Simulation summary

Al on Sn's site in BaAg2SnSe4 (I222) was studied in r2SCAN+rVV10 with HSE06 band edges (remark: Its formation energy is below zero at every Fermi level, so either the crystal takes up this defect in bulk, or a competing phase that would limit it isn't listed), where its E(0/−1) - E_VBM equals 0.03 eV and its E_CBM - E(0/−1) equals 0.83 eV.
A gallium-on-aluminum antisite defect in GaAlSb2 (R3m, no. 160) (at the allowed chemical potentials that minimize its formation energy) was studied in r2SCAN+rVV10 with HSE06 band edges, where its E_f(q = 0, E_F = E_VBM) equals -0.03 eV.
Fe4O(PO4)2 (100) (P2_1/c, no. 14) (Fe termination above O, O, FeO2, FeO2P, P, O and FeO) was studied in r2SCAN+U, where its surface formation energy equals 0.61 J/m².
NdAuSb (10-14) (P6_3/mmc, no. 194) (Au termination above Sb) was studied in r2SCAN meta-GGA, where its surface formation energy equals 0.79 J/m².
Within r2SCAN with HSE06 band edges, interstitial hydrogen in YMo2SbO9 (C2/c, no. 15) is found to have a no. of unpaired e⁻ (charge +1) of 0.00, a no. of unpaired e⁻ (charge 0) of 1 and a no. of unpaired e⁻ (charge -1) of 0.00.
A vacancy on the oxygen sublattice in ferroelectric orthorhombic hafnium(IV) oxide (4a position with (x, y, z) = (0.13, 0.43, 0.36)) was studied in r2SCAN with HSE06 band edges (remark: further charges may be stable), where its emission linewidth at 300 K for hole capture by the +1 charge state equals 0.63 eV.
Experimentally, TiO2 (P42/mnm) has an ionisation energy of 8 eV ((110) face). Within r2SCAN meta-GGA, titanium(IV) oxide-II (110) (Pbcn, no. 60) (O termination above Ti, from the bulk band edges) is found to have a valence band maximum below the vacuum level of 7.63 eV.
Within r2SCAN with HSE06 band edges, a cobalt atom occupying a germanium lattice site in pseudowollastonite-type barium metagermanate (8f site, fractional coordinates 0.12, 0.46, 0.25) is found to have a no. of unpaired e⁻ (charge +2) of 1, a no. of unpaired e⁻ (charge -1) of 4 and a no. of unpaired e⁻ (charge -2) of 3.